DFT results

C3H3N7S3 in P-1, at 3 GPa by HSE06+D3 => length of lattice vector a 5.004 Å, cell length b 8.805 Å, c-axis length 9.617 Å, mass per unit volume 2.026 g/cm3, mean nearest-neighbour distance 1.290 Å, minimum first-shell coordination distance d_min of H 1.031 Å
Pb2SnSTe2 in I4/mmm by HSE06 => length of lattice vector a 4.484 Å, c-axis length 18.82 Å, mass per unit volume 7.199 g/cm3, mean nearest-neighbour distance 3.032 Å, minimum first-shell coordination distance d_min of Pb 2.921 Å, longest Pb–neighbour distance in the first coordination sphere 3.346 Å
C2H9N11O8 in C2/c by r2SCAN+D3(BJ) => length of lattice vector a 11.60 Å, cell length b 8.091 Å, mass per unit volume 1.944 g/cm3, mean nearest-neighbour distance 1.143 Å, lattice angle β of the conventional cell 115.0 deg, minimum first-shell coordination distance d_min of C 1.311 Å [experiment: a = 11.892, b = 8.131, c = 13.038 Å (295 K, X-ray diffraction, on the paper's own axes)]
β-manganese monoboride, ε_biax = +1.5% in the (010) plane by r2SCAN => length of lattice vector a 5.570 Å, cell length b 2.933 Å, c-axis length 4.171 Å, mass per unit volume 6.411 g/cm3, mean nearest-neighbour distance 1.981 Å, minimum first-shell coordination distance d_min of B 1.795 Å [experiment: MnB (Pnma): a = 5.563, b = 2.977, c = 4.147 Å (300 K, diffraction, on the paper's own axes); unstrained MnB (Pnma): density = 6.32 g/cm³ (X-ray)]
CdMg2ZnS4 in P3m1, P3m1 order with 20% unlike pairs by HSE06 => length of lattice vector a 4.000 Å, c-axis length 13.09 Å, mass per unit volume 3.248 g/cm3, mean nearest-neighbour distance 2.425 Å
ordered Hg0.75Zn0.25S in Amm2 by PBEsol => length of lattice vector a 4.051 Å, cell length b 8.143 Å, c-axis length 11.55 Å, mass per unit volume 6.930 g/cm3, mean nearest-neighbour distance 2.439 Å
Fe3Ir in P4/mmm, ε_biax = +1.2% in the (001) plane by PBEsol => length of lattice vector a 4.172 Å, c-axis length 2.845 Å, mass per unit volume 12.06 g/cm3, mean nearest-neighbour distance 2.525 Å, minimum first-shell coordination distance d_min of Fe 2.525 Å, longest Fe–neighbour distance in the first coordination sphere 2.525 Å
MgGa in C2/m, uniaxial strain ε = -0.8% along [001] by r2SCAN => length of lattice vector a 10.43 Å, cell length b 3.167 Å, c-axis length 4.784 Å, mass per unit volume 4.146 g/cm3, mean nearest-neighbour distance 2.838 Å, minimum first-shell coordination distance d_min of Mg 2.867 Å